Formula & Symmetry & Case & Functional & Remark & Calculated band gap [eV] & experimental value \\
\hline
ordered YTe$_{0.5}$Se$_{0.5}$ & P4mm, #99 & (110)-oriented surface, 8.7 Å thick film & WC & - & 0.0 & - \\
BeZnSn$_2$As$_4$ & I$\bar{4}$2m, #121 & (100)-oriented surface, 14.4 Å thick film & vdW-DF2 & doubtful: the gap is so narrow that the bands may be crossed or inverted & 0.0 & - \\
AcOBr & P4/nmm & (100) surface, 10.7 Å film & HSE12 & - & 5.1 & - \\
Nb$_4$AlC$_2$As & P$\bar{6}$m2, #187 & (11$\bar{2}$0)-oriented surface, 8.0 Å thick film & HSE12s & - & 0.0 & - \\
Hg$_3$SSe$_2$ & Cc, #9 & (010)-oriented surface, 6.4 Å thick film & DFT-HSE06 & - & 1.4 & - \\
Sn3S4Se2 & R3 & sheet, 1 layer & HSE06+D3 & - & 2.1 & - \\
MgTe & Pmmn, #59 & (010)-oriented surface, 7.0 Å thick film & DFT-HSE06 & - & 3.0 & bulk MgTe (F-43m): band gap 3.5 eV (quoted in the Experimental column of Table 1) \\
ordered W$_{0.5}$Mo$_{0.5}$ & - & thin film exposing the (100) face, ~8 Å thick & DFT-HSE06 & - & 0.0 & - \\
Sc4Rh2CuZn & R-3m & (10-10) surface, 5.3 Å film & DFT-HSE06 & - & 0.0 & - \\
AuCu$_2$Zn & - & thin film exposing the (110) face, ~9 Å thick ({101} of the parent tetragonal lattice), outermost Au replaced by Hg & DFT-HSE06 & - & 0.0 & - \\
KHg$_2$AlS$_4$ & I222, #23 & (010)-oriented surface, 11.2 Å thick film & DFT-HSE06 & - & 3.0 & - \\
SiC & R3m, #160 & two-dimensional structure, thickness 1 layer & DFT-HSE06 & - & 3.3 & bulk SiC (6H): band gap 3.0 eV (approximate value) \\
Nb$_2$Ni & I4/mcm, #140 & (100)-oriented surface, 9.2 Å thick film & DFT-PBEsol & - & 0.0 & - \\
CsK2Cl3 & Immm & (010) surface, 13.1 Å film & DFT-HSE06 & - & 6.0 & - \\
Ti$_6$In$_2$O & P$\bar{3}$m1, #164 & (10$\bar{1}$0)-oriented surface, 15.2 Å thick film & DFT-r2SCAN & - & 0.0 & - \\
CdSe & Pmmn, #59 & - & DFT-HSE06 & - & 1.6 & CdSe (P63mc): band gap 1.7 eV (300 K) \\
Nb$_2$Co$_3$Al & P6$_3$/mmc, #194 & (10$\bar{1}$0)-oriented surface, 8.4 Å thick film & DFT-r2SCAN & - & 0.0 & - \\
RhNbO$_4$ & P2/c, #13 & (010)-oriented surface, 5.7 Å thick film & DFT-r2SCAN & - & 1.2 & - \\
WTi$_3$C$_4$ & I4/mmm, #139 & - & HSE12s & - & 0.0 & - \\
Sr$_3$Pd$_2$Sn$_3$ & C2/m, #12 & (010)-oriented surface, 7.0 Å thick film & HSE12s & - & 0.0 & - \\
ordered Cd$_{0.5}$Hg$_{0.5}$Te & Pnma, #62 & - & DFT-HSE06 & - & 1.0 & - \\
BaZnP & C2/m, #12 & - & BEEF-vdW & - & 0.0 & - \\
HfTaB$_4$ & P6/mmm, #191 & (11$\bar{2}$0)-oriented surface, 9.3 Å thick film & DFT-HSE06 & - & 0.0 & - \\
Pb4S3Se & P21/m & - & DFT-HSE06 & - & 0.8 & - \\
Ra$_2$GeO$_4$ & I4/mmm, #139 & - & DFT-HSE06 & - & 3.8 & - \\
ordered Cs$_{0.5}$Rb$_{0.5}$AuS$_{0.5}$Se$_{0.5}$ & Pm, #6 & - & DFT-HSE06 & - & 2.3 & - \\
Fe$_5$Rh$_3$ & Im$\bar{3}$m, #229 & - & DFT-HSE06 & - & 0.0 & - \\
Hf4GePN2 & P-6m2 & (11-20) surface, 6.6 Å film & DFT-HSE06 & - & 0.0 & - \\
BeHgS$_2$ & R3m, #160 & (11$\bar{2}$0)-oriented surface, 7.5 Å thick film & LDA+SOC & - & 1.6 & - \\
MgTi$_5$ & P$\bar{6}$m2, #187 & - & DFT-r2SCAN & - & 0.0 & - \\
Zr4ZnInC2 & P-6m2 & - & DFT-PBEsol & - & 0.0 & - \\
TiFeCoGa & F$\bar{4}$3m, #216 & - & DFT-HSE06 & - & 1.0 & - \\